Calculated properties

DFT-PBEsol gives Y2ZnAl (space group P4/mmm) (remark: without LO-TO splitting) a highest-frequency Γ mode without LO–TO splitting of 238 cm⁻¹.
DFT (r2SCAN) gives YGa2AlN4 (space group I-4, no. 82) (using the ScGa2AlN4 cell parameters) (remark: without LO-TO splitting) a highest-frequency Γ mode without LO–TO splitting of 712 cm⁻¹.
hybrid DFT (HSE06) gives BaCaCu4Si4 (space group Cmmm) (on the lattice of BaCaAu4Si4) (remark: without LO-TO splitting) a highest-frequency Γ mode without LO–TO splitting of 304 cm⁻¹.
PET-OMAD-S+D3(BJ) (machine-learned potential) predicts that InGaAlP3 (space group Cm, no. 8) (remark: without LO-TO splitting) has a highest-frequency Γ mode without LO–TO splitting of 434 cm⁻¹.
MACE-MPA-0 (machine-learned potential) predicts that Sr2CaPbTe4 (space group P2/m, no. 10) (remark: without LO-TO splitting) has a highest-frequency Γ mode without LO–TO splitting of 162 cm⁻¹.
DFT-PBEsol gives SrCuO6I (space group P312, no. 149) (remark: without LO-TO splitting) a highest-frequency Γ mode without LO–TO splitting of 680 cm⁻¹.
PET-OMat-S (machine-learned potential) gives In2Al2N3Sb (space group Pm, no. 6) ((100) plane strained biaxially by +3%) (remark: without LO-TO splitting) a highest-frequency Γ mode without LO–TO splitting of 667 cm⁻¹.
Measurements on unstrained BiVO4 (I41/amd) find a highest zone-centre phonon of 858 cm⁻¹ (Raman). hybrid DFT (HSE06) gives tetragonal zircon bismuth vanadium tetraoxide (under uniaxial strain of +1.6% in the [100] direction, other dimensions fixed) (remark: without LO-TO splitting) a highest-frequency Γ mode without LO–TO splitting of 895 cm⁻¹.